Calculated properties

rhombohedral NiAuSn₆ (R3̄)
functional: HSE06
calculated VBM–CBM gap: 0.00 eV

tetragonal HfTiPd (P4/mmm)
functional: PBEsol
average DOS within approximately ±0.4 eV of the Fermi level: 0.727 states/eV per atom

η-carbide-type Ti₄Cu₂O, substitutional Fe on the Ti site (6-fold site), 1 out of 16
functional: PBEsol+DMFT
largest paramagnetic-state d-shell local moment at long times: 1.608 Bohr magnetons
maximum equal-time d-shell moment: 2.300 Bohr magnetons

B2 PdAl, substitutional Sn on the Pd site, 6.25% Sn doping
functional: r2SCAN
average DOS within approximately ±0.4 eV of the Fermi level: 0.271 states/eV per atom

(112̄0)-oriented rhombohedral Cd₂Zn₂Se₃Te surface (R3m), 10.5 Å thick film
functional: PBEsol
electron affinity (EA): 4.19 eV

orthorhombic Mo₈AlCdGe₂C₄ (Imm2)
functional: PBEsol
atomic volume: 13.3 Å^3/atom

tetragonal PbSn₄S₅ (I4), neutral Sn antisite on the S site (next to 1 Pb and 5 Sn), 30-atom host supercell
functional: optB88-vdW
remark: doubtful: the cells may differ in a second way, such as a distortion that only some of them made, so their differences needn't come from the stated change
calculated HOMO-LUMO gap: 0.000 eV

Ni2VP3 (Pmc21)
functional: MACE-MPA-0 (machine-learned potential)
arithmetic mean of the Voigt and Reuss shear moduli: 88.69 GPa
modulus of elasticity (Hill average): 222.8 GPa
Poisson's ratio (Hill): 0.256
polycrystalline longitudinal elastic wave velocity vl: 6.708 km/s
aggregate shear-wave velocity VS: 3.843 km/s
Debye characteristic temperature from elastic data: 554.6 K

rhombohedral Bi2Te3 (R-3m), sheet, 1 layer
functional: r2SCAN+D3(BJ)
⟨dNN⟩: 3.095 angstrom
separation of the outermost nuclei along the surface normal: 7.553 angstrom
length of lattice vector a: 4.371 angstrom

ScCuSnS3 (P21/m), Hg substituting for Cu, 1 in 6
functional: WC
remark: doubtful: it includes the strain energy of another functional's geometry
substitutional energy: 1.97 eV

CuSiO3 (Pmma), Mg substituting for Si, 25% Mg
functional: rVV10
remark: not the ground state
total spin moment ms of the cell: 2 Bohr magnetons
largest on-site spin moment: 0.314 Bohr magnetons

SnN2 (Pa-3), neutral H interstitial, 24-atom cell
functional: HSE06
calculated widest DOS gap near the Fermi level EF: 1.300 eV
calculated HOMO-LUMO gap: 0.000 eV

orthorhombic Cd₄Hg₂S₃Se₃ (Pmm2), substitutional Au on the Cd site (site 4 of 4), 1 out of 8
functional: optB88-vdW
calculated HOMO-LUMO gap: 0.000 eV

trigonal ordered Ta₀.₅Nb₀.₅N (P3m1)
functional: r2SCAN
average DOS within approximately ±0.4 eV of the Fermi level: 0.182 states/eV per atom

triclinic bismuth niobate, substitutional Fe on the Bi site (7-fold site), 1 out of 4
functional: r2SCAN
calculated widest DOS gap near the Fermi level EF: 1.735 eV
calculated HOMO-LUMO gap: 1.735 eV
observed: BiNbO4 (P-1): optical gap = 3.36 eV (at an unstated temperature, by diffuse reflectance, on a polycrystal)

(100)-oriented tetragonal ZrPd₂Al₅ surface (I4/mmm), 4.1 Å thick film
functional: HSE06
E_vac − EF: 4.31 eV

monoclinic HfNiGe₂ (P2₁/m)
functional: PBEsol
average DOS within approximately ±0.4 eV of the Fermi level: 0.336 states/eV per atom

tetragonal IrRhCoAl₃ (P4mm), substitutional Pt on the Ir site, 1 out of 4
functional: PBEsol
substitutional energy: 0.17 eV

orthorhombic Ti₂ZnGe₃ (Amm2)
functional: BEEF-vdW
average DOS within approximately ±0.2 eV of the Fermi level: 0.522 states/eV per atom

WCl3Br (C2/m), I substituting for Br, 1 in 6
functional: HISS
remark: doubtful
calculated widest DOS gap near the Fermi level EF: 1.369 eV

monoclinic TiMnS₄ (P2/m), atomically thin sheet, 2-layer-thick film
functional: PBEsol+SOC
E_vac − EF: 5.81 eV

(112̄0)-oriented trigonal ordered In₀.₅Al₀.₅As surface (P3m1), 8.3 Å thick film
functional: HSE06
calculated direct band gap: 2.189 eV

hexagonal Ta₂WMoS₈ (P6̄m2), substitutional Sb on the S site (site 2 of 4), 3.12% Sb doping
functional: OFR2
average DOS within approximately ±0.4 eV of the Fermi level: 0.439 states/eV per atom

rhombohedral TaNbW₂C₃ (R3m), neutral W-site vacancy (3-fold site), 28-atom host supercell, chemical potentials taken from the elemental phases
functional: PET-MAD-S 1.6 (machine-learned potential)
E_form: 2.69 eV